Simulation summary

We ran HISS on the (010) surface of K2SrCd2O4 [C2/m] (3.7 Å film) and found that its calculated smallest direct gap is 3.178 eV. When the TiZnBaSe4(100) surface [P4/nbm] (4.1 Å film) is calculated with DFT-PBEsol, the calculated smallest direct gap is 2.049 eV. We ran DFT-HSE06 on Cs2Ni3S4 [Fmmm] and found that its calculated smallest direct gap is 2.801 eV. When the (101) surface of alpha-cristobalite SiO2 [P41212] (8.2 Å film) is calculated with WC, the calculated smallest direct gap is 5.683 eV. When bulk SiO2 (P42/mnm) is measured, the optical gap is 8.75 eV (single crystal, 290 K, optical absorption threshold). We ran DFT-PBEsol on Ba2MgB2S6 [C2/m] and found that its calculated smallest direct gap is 1.699 eV. When the ordered Rb0.5Li0.5Br(100) surface [P4/nmm] (10.0 Å film) is calculated with DFT-HSE06, the calculated smallest direct gap is 5.424 eV. When monoclinic gallium telluride is calculated with PBE0@PBE, the calculated smallest direct gap is 2.168 eV. Experiment gives it a band gap of 1.8 eV (layered, 0 K). We ran DFT-HSE06 on NbSrNO2 [I4cm] and found that its calculated smallest direct gap is 2.935 eV. In experiments on NbSrNO2 (alloy, I4/mcm), the band gap is 1.9 eV (optical absorption edge). When thallium astatide (TlAt) [Fm-3m] is calculated with DFT (LDA), the calculated smallest direct gap is 1.611 eV. When the PbMgSe2(100) surface [C2/m] (4.0 Å film) is calculated with HSE12, the calculated smallest direct gap is 3.326 eV. We ran BEEF-vdW on a film with its surfaces parallel to the (001) planes of sodium antimony disulfide (NaSbS2) (about 11 Å thick, with Li for the outermost Na) and found that its calculated smallest direct gap is 0.639 eV. When the VCa3N3(001) surface [Cmcm] (10.0 Å film) is calculated with HISS, the calculated smallest direct gap is 1.613 eV. When a (001)-oriented surface of lutetium scandate (LuScO3) [Pnma] (10.6 Å film) is calculated with r2SCAN+rVV10, the calculated smallest direct gap is 4.000 eV. We ran DFT-r2SCAN on the (11-20) surface of SrPtWO6 [P312] (7.9 Å film) (remark: doubtful: a missing or small moment may come from starting with too little spin, or none) and found that its calculated smallest direct gap is 0.193 eV. When the beta-lithium aluminum hydride(001) surface (5.2 Å film) is calculated with DFT-HSE06, the calculated smallest direct gap is 5.545 eV. When mercury selenide (HgSe) [Pmn21] is calculated with DFT-HSE06, the calculated smallest direct gap is 0.781 eV. Experiment gives HgSe (F-43m) a band gap of 0.0 eV (zero-gap material). We ran rVV10 on a two-dimensional crystal of Sn2CaBr6 [C2/m] (3 layers) and found that its calculated smallest direct gap is 2.356 eV. We ran mBEEF on PbCs2Cl2At2 [I4/mmm] and found that its calculated smallest direct gap is 2.718 eV. We ran HLE17 on the TaMg2N3(110) surface [C2/c] (5.0 Å film) and found that its calculated smallest direct gap is 2.487 eV. We ran DFT-HSE06 on a (100)-oriented surface of rubidium tin trichloride (RbSnCl3) [P21/m] (22.0 Å film) and found that its calculated smallest direct gap is 4.108 eV. We ran HISS on ordered In0.8Al0.2P0.2As0.8 [I-4m2] and found that its calculated smallest direct gap is 1.311 eV. When a sheet of In2Ga6Se7S [Cm] (1 layer) is calculated with HSE06+D3, the calculated smallest direct gap is 2.723 eV. When the (11-20) surface of Na2Nb2Se3S [P3m1] (8.7 Å film) is calculated with DFT-HSE06, the calculated smallest direct gap is 1.271 eV. When KZnP [P63/mmc] is calculated with DFT-HSE06, the calculated smallest direct gap is 1.640 eV. We ran HISS+SOC on the (11-20) surface of ScInSe2 [R3m] (7.6 Å film) and found that its calculated smallest direct gap is 1.583 eV. When the Ag2SrTe2(10-11) surface [P-3m1] (7.1 Å film) is calculated with DFT (LDA), the calculated smallest direct gap is 1.295 eV. We ran DFT-HSE06 on CuLi4NBr2 [Immm] and found that its calculated smallest direct gap is 2.422 eV. We ran r2SCAN+D3(BJ) on ordered Hf0.6Zr0.4Se2 [C2/m] and found that its calculated smallest direct gap is 0.848 eV. When orthorhombic Sb2Se3 [Pnma] is calculated with HSE06@PBE, the calculated smallest direct gap is 1.282 eV. Experimentally, it has a smallest direct gap of 1.17 eV (orthorhombic, 298 K). We ran evGW0@r2SCAN on the In3P2As(100) surface [C2] (6.3 Å film) and found that its calculated smallest direct gap is 1.815 eV. We ran DFT-HSE06 on the CuBaBSe3(100) surface [C2/m] (10.3 Å film) (remark: doubtful: the cells may differ in a second way, such as a distortion that only some of them made, so their differences needn't come from the stated change) and found that its calculated smallest direct gap is 1.760 eV. When the ordered PbSe0.5Te0.5(010) surface [C2/m] (4.4 Å film) is calculated with DFT (LDA), the calculated smallest direct gap is 1.394 eV. Experiment gives bulk PbSe0.5Te0.5 (alloy, Fm-3m) a band gap of 0.3 eV (300 K, optical gap).